Computed values

Boltzmann equation in r2SCAN predicts that antifluorite Mg2Si has a share of the lattice thermal conductivity that is tunnelling between modes at 300 K by the Boltzmann equation in r2SCAN of 1.04 %, a ratio of the best direction's lattice thermal conductivity to the worst's at 300 K by the Boltzmann equation in r2SCAN of 1.00, a lattice thermal conductivity in its worst direction at 300 K by the Boltzmann equation in r2SCAN of 12.46 W/(m K), a mean width of the phonons, as a share of their frequency, at 300 K by the Boltzmann equation in r2SCAN of 1.39 % and a mean lattice thermal conductivity at 300 K by the Boltzmann equation in r2SCAN of 12.46 W/(m K). In experiments on it, the thermal conductivity is 8 W/(m K).

r2SCAN's bands fitted to HSE06's (with spin-orbit coupling) predicts that Cd3SeS2 (space group Cmc21, orthorhombic) (temperature: 600, bands: hse06, carriers: electrons, doping: 19) has a band gap of the bands used, in HSE06 with spin-orbit coupling of 1.94 eV.

AMSET without the carriers' screening of phonons (r2SCAN's bands fitted to HSE06's, with spin-orbit coupling) gives BaIn2Sb4 (space group Pnma) (temperature: 600, bands: hse06, carriers: holes, doping: 19) a Seebeck coefficient with 10¹⁹ holes per cm³ at 600 K by AMSET of 261 μV/K, a peak power factor with holes at 600 K by AMSET of 4.6 μW/(cm K²), a peak power factor with holes at 600 K by AMSET along the best axis of 15.8 μW/(cm K²), a ratio of the best axis's peak power factor with holes at 600 K by AMSET to the worst axis's at that doping of 86.1 and a peak figure of merit with holes at 600 K for an assumed lattice of 0.23.

r2SCAN gives Sc3Bi2Se (space group Fddd, orthorhombic) a volume of 24.8 Å³/atom.

PBEsol gives wurtzite ZnO (space group P63mc) (temperature: 300) a lattice thermal conductivity in its best direction at 300 K by the Boltzmann equation in PBEsol of 50.10 W/(m K), a mean lattice thermal conductivity with one isotope of each element at 300 K by the Boltzmann equation in PBEsol of 50.73 W/(m K), a share of the heat-carrying phonons' scattering that is by four-phonon collisions at 300 K by the Boltzmann equation in PBEsol of 16.1 %, a free path beyond which half of the heat is carried at 300 K by the Boltzmann equation in PBEsol of 125.9 nm, a lattice thermal conductivity along a at 300 K by the Boltzmann equation in PBEsol of 43.77 W/(m K) and a lattice thermal conductivity along b at 300 K by the Boltzmann equation in PBEsol of 43.77 W/(m K). In the lab, it shows a thermal conductivity of 60 W/(m K) (wurtzite, in the basal plane).

r2SCAN+U predicts that Pb2MnWO6 (space group Fm-3m, cubic) has a density of 9.36 g/cm³ and an energy above competing phases of 44 meV/atom.

MPB, on r2SCAN+rVV10 with the gap of HSE06 predicts that AgHgSBr (space group Pmma, orthorhombic) has a least pitch of two waveguides at 1550 nm of 1786 nm.

r2SCAN predicts that Hg2CdTe3 (space group Cc, monoclinic) has a formation energy of -0.32 eV/atom.

GW (G₀W₀@r2SCAN) gives LiCl (space group P63mc) a calculated band gap of 9.42 eV. Measurements on LiCl (rock salt, Fm-3m) find a band gap of 9.4 eV (mostly low-temperature values).

phonons alone in r2SCAN, at 300 K predicts that Rb6KO (space group C2/c, monoclinic) has a mean free path of electrons at 300 K in r2SCAN of 26.8 nm.

r2SCAN gives Zr3GaN (space group Cmcm, orthorhombic) a plasma energy in r2SCAN of 3.84 eV, a resistivity at 300 K of a square wire 8 nm wide in r2SCAN of 23.7 μΩ cm, a phonon-limited resistivity at 77 K by Ziman's formula in r2SCAN of 4.40 μΩ cm, a Drude lifetime of the electrons at 300 K in r2SCAN of 9.9 fs, a rise of the phonon-limited resistivity with temperature at 300 K of 0.380 % per K and a ratio of the highest to the lowest resistivity by direction in r2SCAN of 5.22.

r2SCAN gives Sc2Mg2Ti (space group I4/mmm, tetragonal) a density of 2.78 g/cm³, an energy above competing phases of 14 meV/atom, a cohesive energy of 3.25 eV/atom and a states at Fermi level of 0.49 per eV per atom.

HSE06 gives Ag3SnP7 (space group P21/m, monoclinic) a calculated least direct gap of 1.22 eV.

r2SCAN+U gives Ni11NbO8(BO3)4 (space group C2/c, monoclinic) a bulk modulus of 186 GPa.

r2SCAN+U predicts that Sr2Co(SeO3)3 (space group P-1) has a largest atomic moment of 2.60 μB, a magnetisation of 0.00 T and a lead of parallel spins over the best other order of -1 meV per magnetic atom.

r2SCAN predicts that the Cd4ZnO5 (210) surface (space group I-4, tetragonal) has a surface energy of 0.94 J/m2.

r2SCAN gives Tm2TeO6 (space group P42/mnm, tetragonal) a free path beyond which half of the heat is carried at 300 K by the Boltzmann equation in r2SCAN of 45.9 nm, a mean lattice thermal conductivity with one isotope of each element at 300 K by the Boltzmann equation in r2SCAN of 11.95 W/(m K), a share of the heat-carrying phonons' scattering that is by four-phonon collisions at 300 K by the Boltzmann equation in r2SCAN of 6.7 % and a share of the lattice thermal conductivity in r2SCAN at 300 K that is left in grains of 50 nm of 48.3 %.

r2SCAN, with independent particles gives IrAl3 (space group P63/mmc, hexagonal) (gap: HSE06) a thickness for an optical density of 3 at 193 nm of 36 nm, a film's refractive index n at 193 nm of 2.43 and a film's extinction coefficient k at 193 nm of 2.82.

r2SCAN gives the (10-1) surface of Ag3VO4 (space group C2/c) a surface energy of 0.46 J/m2.

r2SCAN gives the (105) surface of Sc3GeSe2 (space group Immm) a work function of 3.28 eV.

r2SCAN predicts that TiV6Ge (space group Pm-3, cubic) has a density of 6.45 g/cm³, an energy above competing phases of 86 meV/atom, a cohesive energy of 4.73 eV/atom and a states at Fermi level of 1.12 per eV per atom.

BSE on r2SCAN predicts that In2AlN3 (space group Cmc21, orthorhombic) has a linear dichroism of the N K edge of 1.00 Mb and a depth of the N K edge's first peak under the conduction band by the Bethe-Salpeter equation of -2.8 eV.

r2SCAN+DMFT at 600 K with J = 1.6 eV and a fixed double counting gives Mn3CoSi4 (space group R3, rhombohedral) (j: 1.6, double counting: fixed, bands: r2scan, kelvin: 600) a paramagnet's power factor at 600 K by DMFT of 0.1 μW/(cm K²).

r2SCAN gives TlV2Cl8 (space group P-1, triclinic) (remark: the magnetic order is undecided) a largest atomic moment of 1.36 μB, a magnetisation of 0.13 T and a lead of parallel spins over the best other order of 2 meV per magnetic atom.

r2SCAN gives NaSrCu (space group P-3m1, trigonal) a shear modulus of 6 GPa and a Young's modulus of 16 GPa.

r2SCAN predicts that Zn2GeS4 (space group I-4, tetragonal) (temperature: 300) has a lattice thermal conductivity in its best direction at 300 K by the Boltzmann equation in r2SCAN of 11.38 W/(m K), a mean lattice thermal conductivity with one isotope of each element at 300 K by the Boltzmann equation in r2SCAN of 11.57 W/(m K), a share of the heat-carrying phonons' scattering that is by four-phonon collisions at 300 K by the Boltzmann equation in r2SCAN of 6.6 %, a free path beyond which half of the heat is carried at 300 K by the Boltzmann equation in r2SCAN of 145.9 nm, a lattice thermal conductivity along a at 300 K by the Boltzmann equation in r2SCAN of 11.38 W/(m K) and a lattice thermal conductivity along b at 300 K by the Boltzmann equation in r2SCAN of 11.38 W/(m K).

r2SCAN predicts that the Rb2Zn3S4 (010) surface (space group Ibam, orthorhombic) has a surface energy of 0.38 J/m2.

PBEsol predicts that Th3P4-type La3Se4 has a formation energy of -2.05 eV/atom. Experimentally, it has a formation enthalpy of -1340 kJ/mol (298 K).

r2SCAN+U predicts that LaMoO3 (space group Pnma) has a largest atomic moment of 1.67 μB, a magnetisation of 0.00 T and a lead of parallel spins over the best other order of -89 meV per magnetic atom.

DD-RSH-CAM with spin-orbit coupling predicts that half-Heusler TiPtGe (space group F-43m, cubic) has a calculated band gap of 1.31 eV.

vdW-DF3-opt2 predicts that TiGeTe4 (space group Cmc21, orthorhombic) has a formation energy of -0.38 eV/atom.

vdW-DF-cx predicts that tetradymite (Bi2Te2S) (space group R-3m) has a magnetic moment of 0.00 μB/atom.